DFT results

NiCo₃Al₄ (P4/mmm) by r²SCAN → bulk modulus 193 GPa
A15 Cr3Rh (Pm-3n), +0.5% biaxial strain in the (001) plane by r²SCAN → volume 12 Å³/atom
perchlorobenzene (P2₁/c) by optB88-vdW → mean electron effective mass 0.80 m_e
MgCdZnTe₃ (P6₃mc) by HSE06 → mean electron effective mass 0.13 m_e
ScTiO₃ (Pmn2₁) by MACE-MPA-0+D3(BJ) (machine-learned potential) → lowest optical phonon at the zone centre (negative if imaginary) 96.02 cm⁻¹
Ag₂ZnSiSSe₃ (Cm), +2.4% biaxial strain in (001), no Poisson relaxation by PBEsol (remark: doubtful) → hole mass (harmonic mean over directions) 0.337 m_e
Ru₃CuCo₃ (R3m) by MACE-MPA-0 (machine-learned potential) → bulk modulus 228 GPa
lead monoxide (Pmn2₁) by r2SCAN+rVV10 → shear modulus (Hill average) 9.82 GPa, Young's modulus (Hill average) 26.36 GPa, Poisson's ratio (Hill average) 0.343
Fe₄IrCoGe₂ (P-4m2) by PBEsol → density of states within about 0.2 eV of the Fermi level 0.484 states/eV per atom, spin polarisation near the Fermi level 4.82 %, largest spin moment on one atom 2.735 μB
MnFe₇ (Im-3m) by PBEsol → lattice constant a 5.568 Å, density 8.580 g/cm³, mean distance to the nearest neighbour 2.411 Å
krypton (R-3m) by SCAN0 → calculated band gap 9.8 eV; vs expt.: Kr (Fm-3m): band gap = 11.6 eV (exciton series limit in absorption and reflection)
MgGeF6 (P-31c), on the lattice of MgTiF6 by PBEsol (remark: doubtful: two programs disagree under PBEsol) → calculated band gap 5.5 eV
Ti₂NbCo₆Ni₃ (R3m) by PBEsol → density of states within about 0.4 eV of the Fermi level 1.124 states/eV per atom
Zr2CoAu3 (P4mm) by r²SCAN → density of states within about 0.2 eV of the Fermi level 0.336 states/eV per atom, spin polarisation near the Fermi level 5.93 %, largest spin moment on one atom 1.382 μB
Au₃In₂ (R-3m) by PBEsol → density of states within about 0.2 eV of the Fermi level 0.342 states/eV per atom, energy relative to the P-3m1 structure 100.9 meV/atom
MoNb₂C (Cmcm), constrained to the MoCr₂C lattice by WC → density of states within about 0.2 eV of the Fermi level 0.441 states/eV per atom
C20H20S2 (P-1) by LDA (remark: doubtful) → hole mass (harmonic mean over directions) 4.036 m_e
SrPbHgO₂Cl₂ (Cm), constrained to the BaPbHgO₂Cl₂ lattice by HSE06 → calculated smallest direct gap 4.133 eV, shear modulus (Hill average) 7.61 GPa, Young's modulus (Hill average) 20.06 GPa, Poisson's ratio (Hill average) 0.317, longitudinal speed of sound in a polycrystal 2.192 km/s, transverse speed of sound in a polycrystal 1.134 km/s
SiC (P3m1) by evGW0@r2SCAN → calculated band gap 2.8 eV; vs expt.: SiC (4H): band gap = 3.2 eV (approximate value)
Ru3ZnSi2 (P4/mmm), at 9 GPa by LDA → density of states within about 0.2 eV of the Fermi level 0.611 states/eV per atom
Ga₃AlBN₅ (R3m) by r²SCAN → density 5.192 g/cm³, mean distance to the nearest neighbour 1.814 Å, lattice constant a 3.062 Å, lattice constant c 37.47 Å, mean distance from the N site to its first shell of neighbours 1.875 Å
Po₃Sb₂ (R-3m) by PET-MAD-S 1.6+D3(BJ) (machine-learned potential) → formation energy 0.0 eV/atom
wurtzite LiBr (P63mc), at 3 GPa by WC → mean electron effective mass 0.39 m_e
Zr₂Ti₄GeAs₂ (Amm2), at 3 GPa by WC → density of states within about 0.2 eV of the Fermi level 0.536 states/eV per atom
COTe (R3m) by vdW-DF2 → elastic constant C33 34.99 GPa, elastic constant C44 2.56 GPa, Poisson's ratio (Hill average) 0.281
Hg₇Se₅Te₂ (R3m) by PBEsol → volume 31 Å³/atom
TiPtS₄ (I4₁md) by GFN1-xTB (tight binding) → density of states within about 0.4 eV of the Fermi level 0.518 states/eV per atom
Sn₂BiSbS₅ (Cmc2₁) by r²SCAN (remark: doubtful: the gap is so narrow that the bands may be inverted) → mean electron effective mass 0.69 m_e
C₅H₆N₂O₄ (P-1) by DD-RSH-CAM → calculated smallest direct gap 7.594 eV
CoPt₃ (Pm-3m), UUDD spin arrangement by LDA (VWN) → density of states within about 0.4 eV of the Fermi level 1.539 states/eV per atom, largest spin moment on one atom 1.924 μB, energy relative to the parallel start 60.81 meV per Co atom; vs expt.: CoPt3 (L1_2 ordered, Pm-3m): ordered moment = 1.64 μB (for Co, bulk, chemically ordered, polarized neutron scattering)
cubic trihafnium tetranitride, under biaxial strain of -3% in the (110) plane by PET-MAD-S 1.6 (machine-learned potential) → energy relative to the unstrained cell 21.18 meV/atom, mean in-plane stress, positive in tension -10.53 GPa
Ni₅Ge (Cmme), FM state by optPBE-vdW → net magnetic moment 0.1 μB/atom